First-principles data

| Compound | Space group | Case | Method | Remark | Result | lab value |
|---|---|---|---|---|---|---|
| ordered Cs₀.₅K₀.₅ZnP | C2/m | - | r2SCAN | - | average volume per atom 26.2 Å^3/atom | - |
| barium calcium zinc selenide (BaCa₂ZnSe₄) | Cmcm | - | MACE-MPA-0 (machine-learned potential) | - | B0 44 GPa | - |
| LuScS2Br2 | Pmm2 | - | MACE-MPA-0+D3(BJ) (machine-learned potential) | - | heat of formation -2.14 eV per atom | - |
| cesium silver selenide (CsAgSe₄) | P2₁2₁2₁ | - | MVS | - | calculated band gap Eg 1.65 eV | band gap 1.63 eV (optical diffuse reflectance) |
| Mg-Pd-Cu compound MgPd₂Cu | Fm-3m | (110)-oriented surface, 10.7 Å slab | PBEsol | - | γ_surf 1.50 J/m² | - |
| Mg-Y-Pd-Al compound Mg₂YPd₄Al | R-3m | (10-10)-oriented surface, 6.5 Å slab | HSE06 | doubtful | near-Fermi-level density of states (DOS, window half-width ≈ 0.2 eV) 0.301 states/eV per atom | - |
| gadolinium cobalt carbide (GdCoC) | P4₂/mmc | - | PBEsol | - | near-Fermi-level density of states (DOS, window half-width ≈ 0.4 eV) 0.757 states/eV per atom; spin polarization near the Fermi level 10.19 %; largest on-site spin moment 6.905 Bohr magnetons | - |
| Pd4Pt4Zn3 | Cm | - | MS-B86bl | - | calculated band gap Eg 0.00 eV | - |
| strontium silver bismuth fluoride (SrAg₂BiF₈) | P-1 | Bi_Ag (q = 0), 36-site supercell | PBEsol | - | near-Fermi-level density of states (DOS, window half-width ≈ 0.4 eV) 0.457 states/eV per atom | - |
| barium iron rhodium phosphide (BaFeRhP₂) | I-4m2 | - | HSE06 | - | near-Fermi-level density of states (DOS, window half-width ≈ 0.4 eV) 0.291 states/eV per atom; G_VRH 62.50 GPa; Young's modulus E in the Hill approximation 155.0 GPa; elastic constant C11 224.5 GPa; elastic constant C12 61.81 GPa; elastic constant C13 54.51 GPa | - |
| Sc-Zn-Sn compound ScZnSn | Pnma | Zn_Sn (q = 0), 24-site supercell | r2SCAN | - | near-Fermi-level density of states (DOS, window half-width ≈ 0.4 eV) 0.507 states/eV per atom | - |
| Ag-Al compound Ag₅Al₂ | R-3m | - | EAM (force field) | - | average volume per atom 16.8 Å^3/atom | - |
| barium iridium arsenide (BaIr₂As₂) | I4/mmm | (100)-oriented surface, 4.0 Å slab | LDA | - | calculated band gap Eg 0.00 eV | - |
| Au₃AgGeSb₃ | Pm-3m | - | rMS-RPBEl | doubtful: it includes the strain energy of another functional's geometry | formation energy referenced to the Pm-3m phases of Au₄GeSb₃ and Ag₄GeSb₃ 3.873 meV/atom | - |
| palladium nickel germanide (PdNiGe₂) | P2₁/m | (010)-oriented surface, 3.5 Å slab | PBEsol | - | γ_surf 1.29 J/m² | - |
| W-Pt compound WPt₅ | Cmmm | - | PBEsol | - | near-Fermi-level density of states (DOS, window half-width ≈ 0.2 eV) 0.922 states/eV per atom | - |